{"formula": "tetragonal NbAlSr2O6", "sg": "P4/mmm", "xc": "MACE-MPA-0 (machine-learned potential)", "remark": "without LO-TO splitting", "highest optical phonon frequency at Γ [cm⁻¹]": 755}
{"formula": "rhombohedral B4NPAs2", "sg": "R3m", "xc": "PET-MAD-S 1.6 (machine-learned potential)", "remark": "without LO-TO splitting", "highest optical phonon frequency at Γ [cm⁻¹]": 1002}
{"formula": "K2Sb2Al2O7", "sg": "P-3m1", "case": "+3.6% shear strain between [1-100] and [0001]", "xc": "GGA-PBEsol", "remark": "without LO-TO splitting", "highest optical phonon frequency at Γ [cm⁻¹]": 987}
{"formula": "orthorhombic VTiNb2O8", "sg": "Pmmm", "xc": "PET-OMat-S (machine-learned potential)", "remark": "without LO-TO splitting", "highest optical phonon frequency at Γ [cm⁻¹]": 700}
{"formula": "NiHg4", "sg": "Im-3m", "case": "at 6 GPa", "xc": "PET-OMat-S (machine-learned potential)", "remark": "without LO-TO splitting", "highest optical phonon frequency at Γ [cm⁻¹]": 236}
{"formula": "tetragonal ordered CdS0.5Se0.5", "sg": "P-4m2", "case": "+2% uniaxial strain along [100], other dimensions held", "xc": "Stillinger-Weber (force field)", "remark": "without LO-TO splitting", "highest optical phonon frequency at Γ [cm⁻¹]": 363}
{"formula": "tetragonal ReCsSe4", "sg": "I41/amd", "xc": "GGA-PBE", "remark": "without LO-TO splitting", "highest optical phonon frequency at Γ [cm⁻¹]": 326}
{"formula": "rhombohedral AgNi", "sg": "R-3m", "case": "at 1.5 GPa", "xc": "EAM (force field)", "remark": "without LO-TO splitting", "highest optical phonon frequency at Γ [cm⁻¹]": 231}
{"formula": "Li3Ag", "sg": "Fm-3m", "case": "+1.6% biaxial strain in the (001) plane", "xc": "r²SCAN", "remark": "without LO-TO splitting", "highest optical phonon frequency at Γ [cm⁻¹]": 362}
{"formula": "tetragonal PbSn3Ga4", "sg": "I-42m", "xc": "MACE-MPA-0 (machine-learned potential)", "remark": "without LO-TO splitting", "highest optical phonon frequency at Γ [cm⁻¹]": 144}
{"formula": "orthorhombic InBAsSb", "sg": "Pmm2", "xc": "AM05", "remark": "without LO-TO splitting", "highest optical phonon frequency at Γ [cm⁻¹]": 639}
{"formula": "monoclinic CuPt2Co", "sg": "P2/m", "xc": "MACE-MPA-0 (machine-learned potential)", "remark": "without LO-TO splitting", "highest optical phonon frequency at Γ [cm⁻¹]": 227}
{"formula": "tetragonal PdO", "sg": "P42/mmc", "xc": "GGA-PBEsol", "remark": "without LO-TO splitting", "highest optical phonon frequency at Γ [cm⁻¹]": 592, "measured": "highest zone-centre phonon = 651 cm⁻¹ (B1g, highest of Raman-active modes only, Raman scattering)"}
{"formula": "CoPd2NiGe4", "sg": "Pm", "xc": "MACE-MPA-0 (machine-learned potential)", "remark": "without LO-TO splitting", "highest optical phonon frequency at Γ [cm⁻¹]": 242}
{"formula": "tetragonal ordered Hf0.5Zr0.5O2", "sg": "P-4m2", "xc": "PET-OMAD-S (machine-learned potential)", "remark": "without LO-TO splitting", "highest optical phonon frequency at Γ [cm⁻¹]": 638}
{"formula": "CsCl-type RbCl", "case": "+1% biaxial strain in the (111) plane", "xc": "GGA-PBE", "remark": "without LO-TO splitting", "highest optical phonon frequency at Γ [cm⁻¹]": 90, "measured": "RbCl (Fm-3m): highest zone-centre phonon = 118 cm⁻¹ (film, far-infrared transmission)"}
{"formula": "MnAu2", "sg": "I4/mmm", "xc": "optB88-vdW", "remark": "without LO-TO splitting", "highest optical phonon frequency at Γ [cm⁻¹]": 184}
{"formula": "alpha-quartz SiO2", "sg": "P3221", "xc": "PET-OMAD-S+D3(BJ) (machine-learned potential)", "remark": "without LO-TO splitting", "highest optical phonon frequency at Γ [cm⁻¹]": 1119, "measured": "highest zone-centre phonon = 1157 cm⁻¹ (1.5 K, infrared reflectivity fit)"}
{"formula": "tetragonal TiHfPb2O6", "sg": "P4mm", "xc": "SevenNet-l3i5 (machine-learned potential)", "remark": "without LO-TO splitting", "highest optical phonon frequency at Γ [cm⁻¹]": 763}
{"formula": "tetragonal Ni4PdCo2Fe", "sg": "P-4m2", "xc": "MACE-MPA-0 (machine-learned potential)", "remark": "without LO-TO splitting", "highest optical phonon frequency at Γ [cm⁻¹]": 241}
{"formula": "tetragonal GaCoFe2", "sg": "P4/mmm", "xc": "GGA-PBE", "remark": "without LO-TO splitting", "highest optical phonon frequency at Γ [cm⁻¹]": 275}
{"formula": "tetragonal CdKSb", "sg": "P4/nmm", "case": "-0.75% uniaxial strain along [110]", "xc": "GGA-PBEsol", "remark": "without LO-TO splitting", "highest optical phonon frequency at Γ [cm⁻¹]": 144}
{"formula": "TiO2-II", "sg": "Pbcn", "case": "+0.8% uniaxial strain along [001]", "xc": "GGA-PBEsol", "remark": "without LO-TO splitting", "highest optical phonon frequency at Γ [cm⁻¹]": 802, "measured": "unstrained TiO2 (rutile, P42/mnm): highest zone-centre phonon = 826 cm⁻¹ (Raman-active B2g mode)"}
{"formula": "cubic perovskite MoBaO3", "case": "at 15 GPa", "xc": "PET-MAD-S 1.6 (machine-learned potential)", "remark": "without LO-TO splitting", "highest optical phonon frequency at Γ [cm⁻¹]": 642}